When Sr2SeH2 (I4/mmm) is calculated with r2SCAN, the lattice constant a is 3.965 Å, the lattice constant c is 12.88 Å, the density is 4.200 g/cm³ and the mean distance to the nearest neighbour is 2.624 Å.
We ran r2SCAN on rhombohedral Ba₄As₂HBr (R3̄m, #166) and found that its lattice constant a is 4.757 Å, its lattice constant c is 43.50 Å, its density is 4.559 g/cm³, its mean distance to the nearest neighbour is 3.251 Å, its shortest distance from Br to its first shell of neighbours is 3.540 Å and its longest distance from Br to its first shell of neighbours is 3.540 Å.
When C (Fd-3m) is calculated with r2SCAN, the lattice constant a is 3.560 Å, the density is 3.536 g/cm³, the mean distance to the nearest neighbour is 1.542 Å, the shortest distance from C to its first shell of neighbours is 1.542 Å and the longest distance from C to its first shell of neighbours is 1.542 Å. When it is measured, a = 3.57 Å (cubic, 298 K) and the density is 3.51 g/cm³ (diamond, 298 K, type I).
When monoclinic Zr₅Te (C2/m, #12) is calculated with r2SCAN, the lattice constant a is 11.65 Å, the lattice constant b is 3.770 Å, the lattice constant c is 6.533 Å, the density is 7.058 g/cm³, the mean distance to the nearest neighbour is 3.068 Å and the β of the conventional cell is 106.9 °.
When cristobalite-type BPO₄ (at 4 GPa) is calculated with r2SCAN, the lattice constant a is 4.228 Å, the lattice constant c is 6.644 Å, the density is 2.957 g/cm³, the mean distance to the nearest neighbour is 1.469 Å, the shortest distance from O to its first shell of neighbours is 1.458 Å and the longest distance from O to its first shell of neighbours is 1.524 Å. In the lab, BPO4 (I-4) at ambient pressure shows a = 4.33 Å (powder, X-ray diffraction). In the lab, BPO4 (tetragonal, I-4) shows a density of 2.804 g/cm³ (X-ray density, grown by chemical transport).
We ran r2SCAN on hexagonal CaAu₅ (P6/mmm, #191) and found that its lattice constant a is 5.526 Å, its lattice constant c is 4.681 Å, its density is 13.75 g/cm³ and its mean distance to the nearest neighbour is 2.857 Å.
When PdSe2 (Pa-3) is calculated with PBEsol, the lattice constant a is 6.154 Å, the density is 7.535 g/cm³, the mean distance to the nearest neighbour is 2.491 Å, the shortest distance from Pd to its first shell of neighbours is 2.572 Å and the longest distance from Pd to its first shell of neighbours is 2.572 Å. Measurements on PdSe2 (distorted pyrite-type orthorhombic, Pbca) find a density of 6.77 g/cm³.
We ran HSE06 on rhombohedral ScBiS₃ (R3c, #161) and found that its lattice constant a is 6.828 Å, its lattice constant c is 17.81 Å, its density is 4.852 g/cm³, its mean distance to the nearest neighbour is 2.592 Å, its shortest distance from Sc to its first shell of neighbours is 2.555 Å and its longest distance from Sc to its first shell of neighbours is 2.625 Å.
When tetragonal SrAuIn₂Ge (I4mm, #107) is calculated with r2SCAN, the lattice constant a is 4.553 Å, the lattice constant c is 11.88 Å, the density is 7.916 g/cm³, the mean distance to the nearest neighbour is 2.813 Å, the shortest distance from Au to its first shell of neighbours is 2.519 Å and the longest distance from Au to its first shell of neighbours is 2.799 Å.
When tetragonal WSi (P4/nmm, #129) is calculated with r2SCAN, the lattice constant a is 3.167 Å, the lattice constant c is 5.578 Å, the density is 12.58 g/cm³, the mean distance to the nearest neighbour is 2.567 Å, the shortest distance from Si to its first shell of neighbours is 2.567 Å and the longest distance from Si to its first shell of neighbours is 3.167 Å.
We ran HSE06 on antifluorite Mg₂Si and found that its lattice constant a is 6.338 Å, its density is 2.001 g/cm³, its mean distance to the nearest neighbour is 2.744 Å, its shortest distance from Mg to its first shell of neighbours is 2.744 Å and its longest distance from Mg to its first shell of neighbours is 2.744 Å. When Mg2Si (Fm-3m) is measured, a = 6.39 Å (fluorite, X-ray powder diffraction) and the density is 1.94 g/cm³ (fluorite, 293 K).
When tetragonal VCrNi₈ (P4/m, #83) (-2.4% biaxial strain in the (001) plane) is calculated with r2SCAN, the lattice constant a is 5.420 Å, the lattice constant c is 3.551 Å, the density is 9.113 g/cm³, the mean distance to the nearest neighbour is 2.411 Å, the shortest distance from Cr to its first shell of neighbours is 2.406 Å and the longest distance from Cr to its first shell of neighbours is 2.461 Å.
We ran HSE06+D3 on In3AlS6 (Cm) (at 4 GPa) and found that its lattice constant a is 6.468 Å, its lattice constant b is 3.701 Å, its lattice constant c is 17.42 Å, its density is 4.523 g/cm³, its mean distance to the nearest neighbour is 2.402 Å and its shortest distance from S to its first shell of neighbours is 2.160 Å.
We ran r2SCAN on hexagonal W₂GaC (P6₃/mmc, #194) (at 3 GPa) and found that its lattice constant a is 3.041 Å, its lattice constant c is 13.05 Å, its density is 14.27 g/cm³, its mean distance to the nearest neighbour is 2.267 Å, its shortest distance from C to its first shell of neighbours is 2.114 Å and its longest distance from C to its first shell of neighbours is 2.114 Å.
When WPt2 (Immm) (+1% biaxial strain in the (001) plane) is calculated with r2SCAN, the lattice constant a is 2.799 Å, the lattice constant b is 3.997 Å, the lattice constant c is 8.242 Å, the density is 20.68 g/cm³, the mean distance to the nearest neighbour is 2.723 Å and the shortest distance from Pt to its first shell of neighbours is 2.699 Å.
We ran HSE06 on Li4RaSb2 (R-3m) (+0.5% biaxial strain in the (0001) plane) and found that its lattice constant a is 4.813 Å, its lattice constant c is 26.86 Å, its density is 4.596 g/cm³, its mean distance to the nearest neighbour is 2.930 Å, its shortest distance from Sb to its first shell of neighbours is 2.797 Å and its longest distance from Sb to its first shell of neighbours is 3.044 Å.
We ran r2SCAN on cubic Sc₃GeC (Pm3̄m, #221) and found that its lattice constant a is 4.433 Å, its density is 4.185 g/cm³, its mean distance to the nearest neighbour is 2.400 Å and its mean distance from Ge to its 12 nearest neighbours is 3.134 Å.
We ran PBEsol on orthorhombic Ti₂Rh₄SiGe (Cmmm, #65) (+1.5% biaxial strain in the (001) plane) and found that its lattice constant a is 5.629 Å, its lattice constant b is 7.197 Å, its lattice constant c is 5.504 Å, its density is 9.056 g/cm³, its mean distance to the nearest neighbour is 2.663 Å and its shortest distance from Si to its first shell of neighbours is 2.659 Å.
When orthorhombic MgSiPAs (I2₁2₁2₁, #24) is calculated with r2SCAN, the lattice constant a is 5.779 Å, the lattice constant b is 5.854 Å, the lattice constant c is 10.44 Å, the density is 2.977 g/cm³ and the mean distance to the nearest neighbour is 2.359 Å.
When trigonal In₆N₃PAs₂ (P31m, #157) (at 4 GPa) is calculated with r2SCAN, the lattice constant a is 6.603 Å, the lattice constant c is 6.420 Å, the density is 6.247 g/cm³, the mean distance to the nearest neighbour is 2.262 Å, the shortest distance from N to its first shell of neighbours is 2.148 Å and the longest distance from N to its first shell of neighbours is 2.270 Å.
We ran HSE06 on CsRb2Ir3S6 (Cm) and found that its lattice constant a is 6.429 Å, its lattice constant b is 11.13 Å, its lattice constant c is 7.525 Å, its density is 6.901 g/cm³, its mean distance to the nearest neighbour is 2.610 Å and its β of the conventional cell is 106.6 °.
We ran r2SCAN on hexagonal NaLuO₂ (P6₃/mmc, #194) (-1% uniaxial strain along [1-100]) and found that its lattice constant a is 3.284 Å, its lattice constant c is 11.19 Å, its density is 7.261 g/cm³, its mean distance to the nearest neighbour is 2.291 Å, its shortest distance from O to its first shell of neighbours is 2.225 Å and its longest distance from O to its first shell of neighbours is 2.514 Å.
We ran r2SCAN on tetragonal ordered Sn₀.₁₂₅Si₀.₈₇₅ (P4̄m2, #115) and found that its lattice constant a is 3.940 Å, its lattice constant c is 11.19 Å, its density is 3.015 g/cm³, its mean distance to the nearest neighbour is 2.394 Å, its shortest distance from Si to its first shell of neighbours is 2.368 Å and its longest distance from Si to its first shell of neighbours is 2.543 Å.
We ran PBEsol on coloradoite (HgTe) and found that its lattice constant a is 6.510 Å, its density is 7.901 g/cm³, its mean distance to the nearest neighbour is 2.819 Å, its shortest distance from Hg to its first shell of neighbours is 2.819 Å and its longest distance from Hg to its first shell of neighbours is 2.819 Å. As measured, it has a = 6.46 Å and a density of 8.12 g/cm³ (zincblende, 300 K).